Simulation summary

| Formula | Space group | Case | experimental value | Functional | Remark | Result |
|---|---|---|---|---|---|---|
| Heusler InAu2Lu | - | neutral lutetium vacancy defect (Vac_Lu), 32-atom cell, from the pure elements | - | WC | doubtful: it includes the strain energy of another functional's geometry | defect formation enthalpy ΔH_f 3.78 eV |
| TiO2(B) | - | (001) slab, 12.4 Å film | TiO2 (P42/mnm): ionisation energy = 7.57 eV (single crystal, (001) face, UPS work function plus XPS valence-band edge) | DFT (LDA) | - | ionization potential 7.22 eV |
| PtSeTe | #156 | - | - | DFT-PBEsol | - | DOS within ~0.2 eV of E_F 0.340 states/eV per atom |
| Al4Ni3 | #12 | (001) slab, 12.4 Å film | - | DFT-PBEsol | - | surface energy γ 2.34 J m⁻² |
| CaCd2P2 | P-3m1 | As substituting for P, 1 in 12 | - | PBE+D3(BJ) | doubtful: it includes the strain energy of another functional's geometry | substitution energy E_sub 0.04 eV |
| ordered NiGe0.5Si0.5 | #11 | (010) slab, 3.4 Å film | - | DFT-PBE | - | average distance from each atom to its closest neighbor 2.262 Å; slab thickness between the outermost nuclei 3.106 Å; separation of the closest pair of atoms 2.221 Å |
| TiNi martensite | - | (010) slab, 8.0 Å film | - | DFT-PBEsol | - | average distance from each atom to its closest neighbor 2.420 Å; slab thickness between the outermost nuclei 5.835 Å; separation of the closest pair of atoms 2.406 Å |
| ZrHf2C3 | #71 | (001) slab, 14.7 Å film | - | DFT-PBE | doubtful: it includes the strain energy of another functional's geometry | surface energy γ 3.66 J m⁻² |
| Pb3SSe2 | #71 | (001) slab, 12.8 Å film | - | DFT-PBEsol | - | E_vac − E_CBM 3.95 eV |
| Ag2S | #63 | - | Ag2S (argentite/acanthite): density = 7.3 g/cm³ | DFT-PBEsol | - | lattice parameter a 4.665 Å; length of lattice vector b 6.922 Å; unit-cell edge length c 7.177 Å; crystallographic density D_x 7.102 g/cc; average distance from each atom to its closest neighbor 2.422 Å; separation of the closest pair of atoms 2.396 Å |
| Mo3B2 | #127 | carbon-for-boron substitution (C_B), 1 in 12 | - | r²SCAN+SOC | - | DOS within ~0.4 eV of E_F 0.493 states/eV per atom |
| C40 VSi2 | P6422 | - | - | PW91 | - | DOS within ~0.2 eV of E_F 0.587 states/eV per atom |
| MgO | - | (110) slab, 10.5 Å film | MgO (Fm-3m): ionisation energy = 6.7 eV (MIES) | DFT-PBE | - | ionization potential 4.66 eV |
| WVN2 | #44 | (100) slab, 7.0 Å film | - | DFT (r2SCAN) | - | theoretical band gap 0.00 eV |
| AlWNbC | #187 | boron-for-carbon substitution (B_C), 1 in 8 | - | DFT (r2SCAN) | - | DOS within ~0.4 eV of E_F 0.407 states/eV per atom |
| CsRbZrF6 | P3m1 | - | - | hybrid DFT (HSE06) | - | theoretical band gap 9.31 eV |